r2SCAN predicts that LaVMn₂ (P3̄m1) has a volume per atom of 21.4 Å^3/atom.

r2SCAN gives Zr₄Ru (I4/m) a formation energy from the elements of -0.27 eV/atom.

r2SCAN gives AlHfBO₅ (C2/m) a theoretical energy band gap of 5.43 eV.

r2SCAN predicts that monoclinic thallium gallium diselenide (C2/c) has a formation energy from the elements of -0.69 eV/atom.

r2SCAN gives CuCrZrS4 (P4122) a formation energy from the elements of -1.25 eV/atom.

HSE06 predicts that BiGaO₃ (Pmc2₁) has a theoretical energy band gap of 3.45 eV.

r²SCAN+rVV10 predicts that La₄NiSb₅ (P6₃/mmc) (remark: the magnetic order is undecided) has a magnetic moment of 0.08 μ_B/atom.

r2SCAN gives Sr2WO4S (C2/c) a formation energy from the elements of -2.72 eV/atom.

r²SCAN+U gives KBaFe3O6 (P21) a site magnetic moment (max.) of 3.72 Bohr magnetons, a Js of 0.00 T and a min(E_non-FM) − EFM of -263 meV per magnetic atom.

r2SCAN gives Rb₄LiInSn₃ (Cc) a formation energy from the elements of -0.35 eV/atom.

the RPA on the bulk modulus (on r²SCAN's orbitals) gives ZrMoBN (Cmcm) a B0 (RPA) of 294 GPa.

r²SCAN+rVV10 predicts that Rb₄Pb₃Sn (I4̄) has a volumetric mass density of 5.34 g/cm³ and a cohesion energy of 2.37 eV/atom.

r²SCAN with spin-orbit coupling in second variation predicts that Co₂IrSb (I4̄m2) has an orbital moment mL of the most magnetic atom calculated with r²SCAN of 0.052 Bohr magnetons.

r²SCAN+U gives SrFeSi₂O₆ (C2/c) a site magnetic moment (max.) of 3.51 Bohr magnetons, a Js of 0.00 T and a min(E_non-FM) − EFM of -2 meV per magnetic atom.

r²SCAN linear response gives MgVO₂ (I4₁/amd) a spin-wave velocity vsw from linear-response theory of 53.9 km s⁻¹.

r2SCAN predicts that ZnPdScF7 (P-1) has a volumetric mass density of 4.44 g/cm³, an energy above the convex hull of competing phases of 19 meV per atom and a cohesion energy of 4.46 eV/atom.

r2SCAN gives CrNi₂Ga₂ (Cmmm) a theoretical energy band gap of 0.00 eV.

PBEsol+U+V (U and V by linear response) gives V₃O₄ (I4₁md) (element: V) a maximum local magnetic moment (PBEsol+U+V) of 1.89 Bohr magnetons.

r2SCAN predicts that magnesium selenide (I4̄3d) has a formation energy from the elements of -1.34 eV/atom. When MgSe (rocksalt, Fm-3m) is measured, the formation enthalpy is -272.3 kJ/mol (298 K).

r²SCAN+U gives cobalt dioxide (Pbcn) a site magnetic moment (max.) of 0.36 Bohr magnetons, a Js of 0.46 T, an unsigned degree of spin polarisation at EF of 100 % and a min(E_non-FM) − EFM of 25.4 meV per magnetic atom.

r²SCAN+rVV10 predicts that InBi (P4/nmm) has a formation energy from the elements of -0.03 eV/atom.

r2SCAN predicts that NbO-type molybdenum mononitride has a volumetric mass density of 7.98 g/cm³, a cohesion energy of 5.65 eV/atom and a density of states at the Fermi level of 0.38 per eV per atom. When MoN (hexagonal) is measured, the density is 9.18 g/cm³ (theoretical density).

r²SCAN+rVV10 gives the (001) face of KC₁₂(PF₆) (P1̄) (another cut) a surface formation energy of 0.10 J/m².

r²SCAN+rVV10 gives YAl3S6 (R-3m) a volume per atom of 20.3 Å^3/atom.

r2SCAN predicts that the (110) surface of Zr4Sb3 (I-43d) has a surface formation energy of 1.29 J/m².

r2SCAN predicts that Sc6MnNi (Amm2) (no spin) has a formation energy from the elements of -0.02 eV/atom.

r2SCAN gives Ag₂TcBr₆ (P3̄1m) a shear modulus of 9 GPa and an E of 26 GPa.

r2SCAN gives CaGeO3 perovskite (Pnma) a shear modulus of 116 GPa and an E of 292 GPa. In the lab, CaGeO3 (Pnma) shows a shear modulus of 109.5 GPa (ultrasonic interferometry with synchrotron X-rays).

r2SCAN gives Ta₂NbO₈ (C2/m) a volume per atom of 13.3 Å^3/atom.

r²SCAN+rVV10 predicts that clinocervantite (antimony tetroxide) (no spin) has a formation energy from the elements of -1.57 eV/atom. In experiments on Sb2O4 (phase not stated), the formation enthalpy is -908.12 kJ/mol (298 K).

r2SCAN predicts that Ti₃Mn₃O (Fd3̄m) has a volume per atom of 12.7 Å^3/atom.

PBEsol gives U₄Co₄GaAl (P4/m) a magnetic moment of 0.00 μ_B/atom.